Simulation summary

GGA-PBEsol predicts that Mg6Cd2Zn4Te3Se9 [Pm] has a hole effective mass (harmonic mean over directions) of 0.349 m₀ and a median optical transition energy of 5.053 eV.

PBEsol+D3(BJ) gives CaCu2Se2 [P-3m1] (remark: doubtful: it includes the strain energy of another functional's geometry) an E_form of -0.80 eV/atom.

HSE gives EuAuP [I-4m2] a computed bandgap energy of 0.00 eV.

LDA gives TiBi2FeO6 [R-3] an average DOS within approximately ±0.2 eV of the Fermi level of 0.520 states/eV per atom, a spin polarisation in the vicinity of the Fermi level of -100 % and a maximum local spin moment of 3.527 μ_B.

HSE gives Mo3Au [Pm-3n] an average DOS within approximately ±0.2 eV of the Fermi level of 0.584 states/eV per atom.

TASK predicts that Cs2PuO2F4 [C2/m] has a maximum local spin moment of 2.522 μ_B.

When unstrained VTe2 (C2/m) is measured, the volume is 24.47 Å³/atom (diffraction). r2SCAN+rVV10 gives 1T-VTe2 [P-3m1] (-1.5% isotropic strain within the (0001) plane) (remark: doubtful) a volume per atom of 26.2 Å³/atom.

vdW-DF-C09 gives SbAlCl6 [C2/m] a volume per atom of 27.7 Å³/atom.

GGA-PBEsol predicts that WCrNi6 [Pmm2] (+2% uniaxial deformation along [010], cell otherwise fixed) has a magnetization M of 0.00 μB/atom.

MS-PBEl gives LaV2 [P6/mmm] (remark: not the ground state; doubtful) an average DOS within approximately ±0.2 eV of the Fermi level of 1.734 states/eV per atom and an avg. Fermi velocity v_F of 2.541 10⁵ m/s.

HSE predicts that UNi2P2 [I4/mmm] (uniaxial [110] strain of +1.5%) has a computed bandgap energy of 0.00 eV.

GGA-PBEsol predicts that FeS2I [C2/m] has an average DOS within approximately ±0.4 eV of the Fermi level of 0.831 states/eV per atom and a maximum local spin moment of 0.415 μ_B.

r²SCAN predicts that LiNi5 [P-62m] has an average DOS within approximately ±0.2 eV of the Fermi level of 1.255 states/eV per atom, a spin polarisation in the vicinity of the Fermi level of -76.66 % and a maximum local spin moment of 0.696 μ_B.

r²SCAN predicts that Fe2Co3Ga [P-3m1] (+1% isotropic strain within the (0001) plane) has an average DOS within approximately ±0.4 eV of the Fermi level of 0.288 states/eV per atom, a spin polarisation in the vicinity of the Fermi level of 10.16 % and a maximum local spin moment of 2.986 μ_B.

In experiments on C8H7BrO2 (P-1), the volume is 10.70 Å³/atom (173 K, diffraction). rVV10 predicts that C8H7BrO2 [P-1] (remark: doubtful: the cell isn't fully relaxed) has a volume per atom of 10.4 Å³/atom.

r²SCAN predicts that Zr6MnSn2 [P-62m] (under an applied pressure of 6 GPa) has a unit cell dimension a of 7.882 Å, a cell length c of 3.424 Å, a D_calc of 7.570 g/cm^3, an average nearest-neighbor distance of 2.794 Å, a minimum distance from Zr to its nearest neighbors of 2.570 Å and a longest Zr bond length in the first coordination shell of 3.424 Å.

PET-OMat-S (machine-learned potential) predicts that In2AsP [Pmc21] has a volume per atom of 28.0 Å³/atom.

SevenNet-0+D3(BJ) (machine-learned potential) predicts that InBiSb2S3Te3 [Cm] (Cm chemical order, 67% hetero-pairs) has an energy relative to the ordered Pm structure of -0.505 meV atom⁻¹.

PET-OMat-S (machine-learned potential) gives CuGaSnSe4 [I-4] (-1% isotropic strain within the (001) plane) a volume per atom of 25.7 Å³/atom.

r2SCAN+rVV10 predicts that ZrSnPt2Se8 [Pm] has an energy relative to the ordered P2/m structure of -26.43 meV atom⁻¹.

LDA predicts that CrAs2Se6 [R3] (+0.8% isotropic strain within the (0001) plane) (remark: doubtful: the run may have ended in a false, metastable or unconverged electronic or spin state) has an average DOS within approximately ±0.2 eV of the Fermi level of 1.111 states/eV per atom and a maximum local spin moment of 0.000 μ_B.

In experiments on WMoS4 (alloy, P63/mmc), the band gap is 1.4 eV (photoluminescence at ambient conditions). HSE06+D3 predicts that WMoS4 [P-6m2] (P-6m2 chemical order, 50% hetero-pairs) has a computed bandgap energy of 1.55 eV.

PBEsol+DMFT gives CsRbNiCl5 [Imm2] a long-time d-shell moment in the paramagnet (maximum over sites) of 1.028 μ_B and a largest unscreened (instantaneous) d-shell local moment of 1.380 μ_B.

rev-vdW-DF2 predicts that NbZrPt2S8 [C2/m] (remark: doubtful: it includes the strain energy of another functional's geometry) has an E_form of -0.98 eV/atom.

r2SCAN+rVV10 gives Ba2CoAgN [P4/mmm] an E_form of -0.39 eV/atom.

HSE06+D3(BJ) predicts that C8H8N2O2 [C2/c] (under an applied pressure of 4.5 GPa) has a computed minimum direct band gap of 3.496 eV.

r²SCAN predicts that HfZr2PtAu2Al3 [Amm2] (-4.5% isotropic strain within the (001) plane) has a longest Zr bond length in the first coordination shell of 3.698 Å and an out-of-plane strain normal to (001) of 4.775 %.

LDA gives SrCrF6 [Fm-3m] (remark: doubtful: it includes the strain energy of another functional's geometry) an E_form of -3.17 eV/atom.

LDA gives Cs2LiCoC6N6 [Fm-3m] (remark: doubtful: it includes the strain energy of another functional's geometry) an E_form of -0.21 eV/atom.

GGA-PBEsol predicts that Co6PtPd [Fm-3m] has a volume per atom of 11.6 Å³/atom.

r2SCAN+rVV10 gives P4Se2S3 [C2/c] (cell parameters taken from As4Se2S3) a median optical transition energy of 4.510 eV.

HSE gives Ba2MnMoO6 [Fm-3m] (under an applied pressure of 10 GPa) (remark: doubtful) a computed bandgap energy of 0.92 eV.